DFT results

[TM] Hf4PdHg [P4/mmm]: volume = 20.0 A^3/atom
[DFT-HSE06] Ce6Ga2ON [Fm-3m] (remark: doubtful): volume = 24.4 A^3/atom
[DFT-PBEsol] pyrite-type SnO2 [Pa-3], +0.5% uniaxial strain along [111]: volume = 11.2 A^3/atom; vs measured: unstrained SnO2 (P42/mnm): volume 11.92 Å³/atom (diffraction)
[DFT-r2SCAN] Sr3In2O6 [I4/mmm]: volume = 15.8 A^3/atom
[r2SCAN+D3(BJ)] Nb2O2IBr3 [P1]: volume = 24.0 A^3/atom
[optB88-vdW] Ge3O4 [P21/c], +1.5% uniaxial deformation along [001]: volume = 13.9 A^3/atom
[DFT (LDA)] Ga2Al2N3As [Cmm2]: volume = 13.2 A^3/atom
[GAM] GaN, (10-10) in-plane biaxial strain of +3%: volume = 12.7 A^3/atom; vs measured: unstrained GaN (P63mc): volume 11.52 Å³/atom (diffraction)
[DFT-r2SCAN] CaGeP2 [I-42d]: volume = 23.1 A^3/atom
[DFT-PBEsol] RbSnInBr5Cl [P1]: volume = 37.3 A^3/atom
[r2SCAN+SOC] RuGe2 [C2/m]: volume = 15.6 A^3/atom
[DFT-r2SCAN] ordered AlP0.75As0.25 [R3m], (0001) in-plane biaxial strain of -0.5%: volume = 20.9 A^3/atom